Computed values

Mn$_{3}$As$_{2}$ [Pn-3m, No. 224] | DFT-r2SCAN | largest local moment 4.00 Bohr magnetons | J$_{s}$ 0.00 T | E(lowest non-FM order) − E(FM) -364 meV per magnetic atom; vs measured: Mn3As2 (C2/m): ordered moment 4.48 μB (for Mn, give or take 0.13, the largest of four Mn sites, at 3 K, by neutron diffraction, on a powder), net moment 0.198 μB/atom (in a field of 10 kOe, at a low temperature, by magnetometry, on a powder)
Ca3SbP [Pm-3m] | r2SCAN+rVV10 with independent particles and HSE06's gap | high-frequency dielectric constant ε$_{∞}$ in the independent-particle approximation 9.69 | spread of the absorption onset energy E$_{onset}$ between polarisations 0.00 eV | absorption coefficient at 589 nm 20.75 per μm
scandium monochloride (ScCl) [R-3m, No. 166] | r2SCAN+rVV10, from the optical spectrum | ω$_{p}$,intra 1.24 eV
CaSiN2 [Cc] | DFT-r2SCAN | ΔE$_{f}$ -1.43 eV atom⁻¹
Ga$_{3}$Mo [I4/mmm, No. 139] | DFT-r2SCAN | ΔE$_{f}$ -0.08 eV atom⁻¹
BiSr$_{3}$N [Pm-3m, No. 221] | r2SCAN+rVV10 | K$_{0}$ 49 GPa
Na$_{2}$Sm$_{3}$O$_{10}$B$_{3}$ [Cm, No. 8] | DFT-HSE06 (remark: 4f levels left out) | calculated VBM–CBM gap 4.99 eV
LaB$_{2}$N$_{3}$ [P6$_{3}$/mcm, No. 193] | DFT-HSE06 | calculated VBM–CBM gap 2.50 eV
Sr2TlN [Cmcm] | r2SCAN+rVV10 | density 6.36 g/cm3 | decomposition energy (negative if stable) -20 meV per atom | cohesion energy 3.42 eV atom⁻¹ | density of states at the Fermi level 0.40 per eV per atom
Rh2SiP2 [P63/mmc] | DFT-r2SCAN | magnetic moment 0.00 Bohr magnetons per atom
Si$_{3}$Cl$_{4}$F$_{6}$ [P-1, No. 2] | r2SCAN+rVV10 | density 2.14 g/cm3 | decomposition energy (negative if stable) 62 meV per atom | cohesion energy 4.40 eV atom⁻¹
HfMgNaH$_{5}$ [P3m1, No. 156] | DFT-r2SCAN | ΔE$_{f}$ -0.31 eV atom⁻¹
GaNaGe$_{2}$O$_{6}$ [C2/c, No. 15] | DFT-HSE06 | calculated VBM–CBM gap 4.80 eV
Pt4Zn2Si [P4/mmm] | DFT-r2SCAN | cell volume per atom 14.8 Å3/atom
Al$_{5}$AsO$_{9}$ [Cmc2$_{1}$, No. 36] | an optimally tuned hybrid (PBE-based) | short-range HFX fraction α$_{SR}$ (tuned) 35.9 % | Wannier function spread (tuning orbital) 0.90 Å²
PtOs$_{2}$Zr$_{3}$ [P-3m1, No. 164] | DFT-PBE | cell volume per atom 18.1 Å3/atom
barium hydride fluoride (BaHF) [P4/nmm, No. 129] | DFT-HSE06 | calculated direct band gap 4.14 eV
Pb$_{2}$CsS$_{2}$F [Cm, No. 8] | DFT-HSE06 | calculated direct band gap 1.93 eV
MgZnO2 [P4/mmm] | a calculation of effective masses (r2SCAN on HSE06's structure, without spin-orbit coupling) | effective hole mass m$_{h}$* along the direction of smallest mass 0.49 mₑ | largest principal effective mass of holes 1.66 mₑ | vertical energy spacing from the valence band edge to the next band below 0.14 eV | smallest splitting between the lowest and next conduction bands near the conduction band minimum 5.00 eV | smallest separation ΔE$_{min}$ to the next band for near-edge hole states 0.09 eV
Al$_{3}$Ir$_{4}$Mg [I4/mmm, No. 139] | DFT-r2SCAN | density 13.33 g/cm3 | decomposition energy (negative if stable) -6 meV per atom | cohesion energy 6.07 eV atom⁻¹ | density of states at the Fermi level 0.14 per eV per atom
RbNaB$_{2}$F$_{8}$ [P-3, No. 147] | DFT-r2SCAN | low-frequency dielectric constant 3.6
HgIn2Se4 [I-4] | r2SCAN with spin-orbit coupling | conduction-band-edge spin splitting calculated with r²SCAN 0.000 meV | VBM spin splitting (r2SCAN) 0.000 meV | energy separation between the valence-band maximum and the split-off band in r2SCAN 0.354 eV | coefficient of the k-linear term in the conduction-band-edge spin splitting calculated with r2SCAN 0.04 eV Å | r²SCAN linear spin-splitting constant α$_{VBM}$ 0.04 eV Å
chromium diphosphide (CrP$_{2}$) [Pnnm, No. 58] | DFT-r2SCAN | maximum phonon frequency ω$_{max}$ at the Gamma point (no NAC) 462 cm^-1 | minimum optical vibrational frequency 137 cm^-1 | RMS phonon frequency 293 cm^-1
CrInCu$_{2}$S$_{4}$ [Cm, No. 8] | r2SCAN, at 0 K, by one route | spontaneous electric polarisation (P$_{s}$) 31.5 μC cm⁻²
Sc$_{3}$SbO$_{7}$ [R-3, No. 148] | DFT-r2SCAN | magnetic moment 0.00 Bohr magnetons per atom
Rh$_{2}$HfLu [Fm-3m, No. 225] | DFT-r2SCAN | cell volume per atom 17.9 Å3/atom
YP$_{12}$I$_{3}$ [P-1, No. 2] | r2SCAN+rVV10 | ΔE$_{f}$ -0.38 eV atom⁻¹
Ga$_{3}$InAsP$_{3}$ [Cm, No. 8] | r2SCAN+rVV10 | largest principal effective mass of holes 3.21 mₑ | vertical energy spacing from the valence band edge to the next band below 0.18 eV | smallest splitting between the lowest and next conduction bands near the conduction band minimum 0.47 eV | smallest separation ΔE$_{min}$ to the next band for near-edge hole states 0.10 eV | splitting between the spin-up and spin-down conduction band minima 0.00 eV | energy separation between the VBM and the opposite-spin valence band edge 0.00 eV
sodium niobium oxide (NaNbO$_{3}$) [R3c, No. 161] | r2SCAN, of the electrons alone, at long wavelengths | refractive index n 2.186 | optical anisotropy Δn 0.079
Ca$_{3}$GeS$_{4}$ [R3m, No. 160] | DFT-HSE06 | calculated VBM–CBM gap 1.54 eV
TlPbTeBr [Cmcm] | r2SCAN+rVV10 | density 7.67 g/cm3 | cohesion energy 3.07 eV atom⁻¹
GaNiSi [F-43m, No. 216] | DFT-PBE | calculated VBM–CBM gap 0.00 eV